Calculated properties

At the DFT-PBEsol level, F2FrK (R-3m) (under biaxial strain of -3.6% in the (0001) plane) shows an average volume per atom of 22.4 Å^3/atom.
At the DFT-PBEsol level, AgAuInMg (F-43m) shows a density of states within about 0.2 eV of the Fermi energy of 0.230 states/eV per atom, an average band velocity magnitude at EF of 13.18 10⁵ m/s, a Voigt–Reuss–Hill shear modulus of 20.50 GPa, a VRH-averaged elastic modulus E of 57.30 GPa, a C11 of 98.15 GPa and a C12 of 90.58 GPa.
According to MACE-MPA-0 (machine-learned potential), Ba2ScZrO6 (C2/m) (on the lattice of Ba2YZrO6) has a lowest zone-centre optic mode frequency (negative when imaginary) of 28.55 cm-1.
At the DFT-HSE06 level, CHf4N3 (Cmmm) (same cell size and shape as Ti4CN3) shows a calculated bandgap energy of 0.00 eV.
At the SCAN level, STi2 (P6_3/mmc) (same cell size and shape as Ti2Se) shows a density of states within about 0.2 eV of the Fermi energy of 0.772 states/eV per atom.
At the DFT-r2SCAN level, CsI3Zn (Cmc2_1) (under 3 GPa) shows a static εr of 6.3.
At the r2SCAN+D3(BJ)-ATM level, BaHfS3 (R-3c) shows an average high-frequency dielectric constant of 7.742 and a mean long-wavelength refractive index of 2.783.
At the revTPSS level, full-Heusler Co2MnSb shows a density of states within about 0.2 eV of the Fermi energy of 0.215 states/eV per atom, an average band velocity magnitude at EF of 7.475 10⁵ m/s, a spin polarization near EF of 98.17 % and a highest spin magnetic moment among all atomic sites of 3.444 μB.
At the OFR2 level, Au6InMg (P-6m2) shows an average volume per atom of 17.5 Å^3/atom.
According to DFT-PBEsol, GeLi2STe2 (P3m1) has a lowest zone-centre optic mode frequency (negative when imaginary) of 47.47 cm-1.
According to DFT-PBEsol, Hf8Pd (I4/mmm) has an E_form of -0.06 eV/atom.
At the MACE-MPA-0 (machine-learned potential) level, ZrCu3S4 (P-43m) shows an average volume per atom of 21.6 Å^3/atom.
At the DFT-r2SCAN level, Ge2InO7Sc (C2) shows a calculated lowest direct band-gap energy E_dir of 3.654 eV.
At the MACE-MPA-0+D3(BJ) (machine-learned potential) level, Ga3S2SeTe3Tl3 (P1) shows a bulk modulus B of 28 GPa.
At the MACE-MPA-0 (machine-learned potential) level, Nb2Pt3Ru6Ta (C2/m) shows a bulk modulus B of 290 GPa.
According to PET-OMAD-S (machine-learned potential), BaSi2 (P6/mmm) has an average volume per atom of 24.4 Å^3/atom. Experimentally, BaSi2 (P6/mmm) has a volume of 26.87 Å³/atom (diffraction).